First-principles data

Task: estimate the r²SCAN result for Zr4PdPt3Si4 [Pm] (remark: doubtful: it includes the strain energy of another functional's geometry).
Answer: enthalpy of formation -1.20 eV per atom

Task: estimate the WC result for CuCdInO3 [P3m1, trigonal].
Answer: density of states within about 0.2 eV of the Fermi energy 0.368 states/eV per atom

Task: estimate the r²SCAN result for Si.
Answer: computed direct gap E_g,dir 2.757 eV
In experiments on it, the smallest direct gap is 3.45 eV (low temperature).

Q: What does GGA-PBEsol give for cubic LaAlO3?
A: The lowest zone-centre optic mode frequency (negative when imaginary) is 150.7 cm^-1, the average electronic part of the relative permittivity is 4.844, the polarization-averaged long-wavelength refractive index is 2.201 and the birefringence (n_e − n_o) is 0.000.
Measurements on LaAlO3 (perovskite, R-3c) find an electronic permittivity of 4.51 (single crystal, FTIR reflectivity with factorized TO-LO fit). Measurements on LaAlO3 (phase not stated) find a refractive index of 4.98 (at 299792 nm, at 1 THz).